Simulation summary

We ran HSE06 hybrid DFT on Heusler NbCo2Al (space group Fm-3m) and found that its near-Fermi-level density of states (DOS, window half-width ≈ 0.4 eV) is 0.243 states/eV per atom, its spin polarisation in the vicinity of the Fermi level is 28.62 % and its largest local spin magnetic moment μ_spin is 1.383 μB. In the lab, NbCo2Al (Fm-3m) shows an ordered moment of 0.67 μB (for Co).

When Sn substituting for In (site 1 of 3) in Y2PdIn8 (space group P4/mmm) (sublattice concentration 1/24) is calculated with DFT (PBEsol), the near-Fermi-level density of states (DOS, window half-width ≈ 0.4 eV) is 0.365 states/eV per atom.

When NbTaGe2Sb2 (space group P4mm) is calculated with DFT (PBEsol), the near-Fermi-level density of states (DOS, window half-width ≈ 0.4 eV) is 0.270 states/eV per atom.

We ran HSE06 hybrid DFT on Pd8SbP2 (space group C2/m) and found that its near-Fermi-level density of states (DOS, window half-width ≈ 0.4 eV) is 0.291 states/eV per atom.

When neutral B at an interstitial site in MgTi2Rh3 (space group P4/mmm) (24-atom supercell) is calculated with v2-sregTM, the near-Fermi-level density of states (DOS, window half-width ≈ 0.4 eV) is 0.609 states/eV per atom.

When CoCrAs2(100) (space group Pmn2_1) (5.2 Å thick film) is calculated with rMS-RPBEl, the near-Fermi-level density of states (DOS, window half-width ≈ 0.4 eV) is 0.549 states/eV per atom, the spin polarisation in the vicinity of the Fermi level is 9.48 % and the largest local spin magnetic moment μ_spin is 3.386 μB.

When CaPb3Ag4Bi4 (space group Cm) is calculated with DFT (PBEsol), the near-Fermi-level density of states (DOS, window half-width ≈ 0.4 eV) is 0.284 states/eV per atom and the excess enthalpy over a mechanical mixture of P63mc CaAgBi and P63mc PbAgBi is 13.16 meV/atom.

When a neutral Si-on-Mn antisite defect (site 1 of 2) in Mn4AuSiC2 (space group P-6m2) (32-atom supercell) is calculated with r2SCAN meta-GGA, the near-Fermi-level density of states (DOS, window half-width ≈ 0.4 eV) is 0.417 states/eV per atom, the spin polarisation in the vicinity of the Fermi level is -24.44 %, the total spin magnetic moment of the cell is 39.32 μB and the largest local spin magnetic moment μ_spin is 2.917 μB.